tin disulfide (space group No. 60) by r2SCAN meta-GGA => ΔE_f -0.3 eV per atom; vs measured: SnS2 (hexagonal, P-3m1): formation enthalpy = -153.6 kJ/mol, or -0.5307 eV/atom (298.15 K)
BiSbIn2O6 (space group No. 31) by r2SCAN+D4 (remark: doubtful: it includes the strain energy of another functional's geometry) => ΔE_f -1.6 eV per atom
BaCaAuAg (space group No. 38) by r2SCAN+SOC => ΔE_f -0.5 eV per atom
Sn3Pb2Si3 (space group No. 156) by AM05 => ΔE_f 0.3 eV per atom
K2GeAs2 (space group No. 72) by MACE-MPA-0+D3(BJ) (machine-learned potential) => ΔE_f -0.4 eV per atom
B33 HfPt (space group Cmcm) by r2SCAN meta-GGA => ΔE_f -1.2 eV per atom; vs measured: formation enthalpy = -226 kJ/mol, or -1.171 eV/atom (experimental value quoted from Gachon et al.)
Ca4Bi6O13 (space group Amm2) by r2SCAN+D3(BJ) (remark: doubtful: it includes the strain energy of another functional's geometry) => ΔE_f -2.1 eV per atom
VFeF6 (space group No. 148) by MS-B86bl (remark: doubtful: it includes the strain energy of another functional's geometry) => ΔE_f -2.5 eV per atom
ZrS2Br2 (space group No. 12) by r2SCAN+D3(BJ) => ΔE_f -1.5 eV per atom
YInP2O8 (space group I-4m2) by DFT-LDA => ΔE_f -2.9 eV per atom
MgZn3Se2Te2 (space group P3m1) by PBEsol+D3 (remark: doubtful: it includes the strain energy of another functional's geometry) => ΔE_f -0.6 eV per atom
In5NSb4 (space group No. 82) by r2SCAN meta-GGA => ΔE_f -0.1 eV per atom
LaO (space group I-43m) by DFT-LDA (remark: doubtful: it includes the strain energy of another functional's geometry) => ΔE_f -2.9 eV per atom
CsMgAgSe2 (space group Cmme) by HSE06 hybrid DFT => ΔE_f -1.1 eV per atom
HgZn3SSe3 (space group P3m1) by r2SCAN meta-GGA => ΔE_f -0.7 eV per atom
ScRhAu2 (space group P4/mmm) by DFT-LDA => ΔE_f -0.7 eV per atom